Calculations on Ag₄NiO₂F in No. 12 with DFT-PBEsol yield a volume per atom of 13 Å3/atom.

Calculations on LaNi₄Pt in No. 65 with DFT (r2SCAN) yield a volume per atom of 15 Å3/atom.

Calculations on TlScF₄ in No. 140 with DFT (r2SCAN) yield a volume per atom of 17 Å3/atom.

With DFT (r2SCAN), we obtain for Hf₂Rh₂Sn in No. 127 (NSP calculation) a volume per atom of 18 Å3/atom.

With HSEsol, we obtain for Ba₃GeCl₂ in No. 62 a volume per atom of 36 Å3/atom.

Calculations on hauerite (manganese disulphide) with DFT (r2SCAN) yield a volume per atom of 19 Å3/atom. In experiments on it, the volume is 18.76 Å³/atom (diffraction).

With DFT (r2SCAN), we obtain for LaAuZnGe in No. 63 (NSP calculation) a volume per atom of 22 Å3/atom.

With r²SCAN+rVV10, we obtain for Pt₂SeS₄ in No. 63 a volume per atom of 20 Å3/atom.

With r²SCAN+U, we obtain for LiCuFeF₆ in No. 3 a volume per atom of 11 Å3/atom.

With DFT (r2SCAN), we obtain for HfAuAl in No. 160 a volume per atom of 19 Å3/atom.

With DFT (r2SCAN), we obtain for FeS (iron monosulfide) in No. 160 a volume per atom of 16 Å3/atom. In the lab, FeS (P-62c) shows a volume of 15.10 Å³/atom (diffraction).

Calculations on LiMg5Ni2O8 in P4/mmm with DFT (r2SCAN) yield a volume per atom of 9 Å3/atom.